First-principles data

PET-OMAD-S (machine-learned potential) run on MgAgAs-type NiLuSb finished: bulk modulus = 107 GPa
DFT (PBEsol) run on InGaNAs (R3m), -2% biaxial strain in the (0001) plane finished: atomic volume = 18.4 A^3/atom
DFT (r2SCAN) run on ordered Mg0.5Cd0.5Te (P-4m2, no. 115), P = 1.5 GPa (remark: without LO-TO splitting) finished: highest Γ-point phonon frequency = 268 cm-1
DFT (LDA) run on Sn2ZrS4Se2 (P3m1) finished: formation enthalpy = -0.82 eV atom⁻¹
DFT (r2SCAN) run on Al3AuLa2CaGe2 (Amm2, no. 38) finished: N(E) within ~0.2 eV of E_F = 0.419 states/eV per atom
DFT (r2SCAN) run on V3S3SeTe2 (Cm, no. 8) finished: net spin moment = 0.33 Bohr magnetons per atom
DFT (r2SCAN) run on vacancy-ordered double perovskite Cs2HfBr6 (Fm-3m), started as I4/m finished: density = 4.644 g cm⁻³, average nearest-neighbor distance = 2.900 Å, lattice parameter a = 10.97 Å, min. NN distance for Hf = 2.619 Å; vs lab value: a = 10.91 Å (K2PtCl6 type)
DFT (r2SCAN) run on Al5Rh2Ru3 (P2/m, no. 10) finished: atomic volume = 13.2 A^3/atom
DFT (PBEsol) run on ordered Ga0.4Al0.6As (Cm, no. 8), uniaxially strained by -1.6% along [100] (remark: without LO-TO splitting) finished: highest Γ-point phonon frequency = 368 cm-1
PET-OMat-S (machine-learned potential) run on HgCd2S2Te (Imm2, no. 44), +3% biaxial strain parallel to (010), zero out-of-plane strain finished: strain energy = 16.05 meV atom⁻¹, average of the two in-plane principal stresses (tension taken as positive) = 2.722 GPa
r2SCANh run on Mg2Si (Fm-3m) finished: calculated E_gap = 0.77 eV; vs lab value: band gap = 0.77 eV (antifluorite, 0 K)
WC run on ZnCdMgTeSe2 (Pm, no. 6) (remark: doubtful: it includes the strain energy of another functional's geometry) finished: alloy formation enthalpy from the R3m parent compounds MgCdZnTe3 and MgCdZnSe3 = 11.22 meV atom⁻¹
HLE17 run on CdAg2O4 (I4_1/a, no. 88) finished: electron effective mass m* = 2.10 m_0
DFT (PBEsol) run on HgKCsF6 (P3m1, no. 156) (remark: doubtful: the average over energy may be far from the value at the Fermi level itself, and can even change the other way) finished: N(E) within ~0.2 eV of E_F = 0.984 states/eV per atom
r2SCAN+SOC run on BeCaBaSb2 (Cmc2_1, no. 36) finished: calculated E_gap = 0.27 eV
DFT (PBEsol) run on NaCaAt3 (P63/mmc) finished: formation enthalpy = -1.26 eV atom⁻¹
rVV10 run on Sn4Te4SeS (P2/m) finished: atomic volume = 30.6 A^3/atom
hybrid DFT (HSE06) run on Sc4As3S (Cmmm), on the lattice of Sc4As3Se (remark: without LO-TO splitting) finished: highest Γ-point phonon frequency = 282 cm-1
LDA+U run on TlFeB2O6 (R-3) (remark: not the ground state) finished: net spin moment = 0.50 Bohr magnetons per atom
DFT (PBEsol) run on Rh3Pt (Pm-3m, no. 221) finished: bulk resistivity at room temperature = 5.3 μΩ cm
DFT (PBEsol) run on Pt5AlGa (P4/mmm) finished: elastic constant C33 = 252.4 GPa, elastic constant C44 = 104.1 GPa, Poisson's ratio from the Hill-averaged bulk and shear moduli = 0.330, polycrystalline longitudinal elastic wave velocity v_l = 4.409 km s⁻¹, aggregate shear-wave velocity V_S = 2.221 km s⁻¹, Θ_D (elastic) = 298.0 K
PBE0 run on zinc-blende magnesium selenide, -0.75% equibiaxial strain in (110) finished: calculated E_gap = 4.29 eV; vs lab value: unstrained MgSe (zinc blende, F-43m): band gap = 4.05 eV (300 K)
PBEsol+SOC run on PbCoFeMo (F-43m, no. 216), at the lattice parameters of CrFeCoPb finished: calculated E_gap = 0.00 eV
r2SCAN+D4 run on CaF2 (calcium fluoride) (P4_2/mnm, no. 136) finished: calculated lowest direct band-gap energy E_dir = 7.619 eV; vs lab value: CaF2 (Fm-3m): smallest direct gap = 12.1 eV (far-UV reflectance)
MS1 run on Hf2SnS2Se4 (P3m1), +1.5% biaxial strain in the (0001) plane finished: calculated E_gap = 0.82 eV
hybrid DFT (HSE06) run on PdSi2 (I4/mcm, no. 140) finished: bulk modulus = 149 GPa
DSH run on MgCa2H6 (P-3m1, no. 164) finished: calculated E_gap = 3.58 eV
DFT (r2SCAN) run on Li2LuO6Br (R-3), at 8 GPa finished: atomic volume = 9.9 A^3/atom
r2SCAN+D4 run on ordered BeSiP0.5Sb1.5 (C2, no. 5) finished: electron effective mass m* = 0.38 m_0
hybrid DFT (HSE06) run on L12 SnNi3 (Pm-3m, no. 221), uniaxially strained by -0.8% along [001] finished: N(E) within ~0.2 eV of E_F = 0.418 states/eV per atom, mean Fermi velocity ⟨v_F⟩ = 2.350 10⁵ m/s, strain energy = 0.422 meV atom⁻¹, stress along the uniaxial loading direction (positive for tension) = -1.303 GPa
DFT (r2SCAN) run on ordered Zn0.5Hg0.5Se0.25Te0.75 (P3m1, no. 156), -0.8% equibiaxial strain in (10-10) finished: strain energy = 0.858 meV atom⁻¹, average of the two in-plane principal stresses (tension taken as positive) = -0.592 GPa
PBEsol+DMFT run on V3Te (Pm-3m, no. 221) finished: largest screened d-shell local moment in the paramagnetic phase = 0.233 μ_B, maximum instantaneous local moment of a d shell = 1.843 μ_B, m*/m_band = 1.339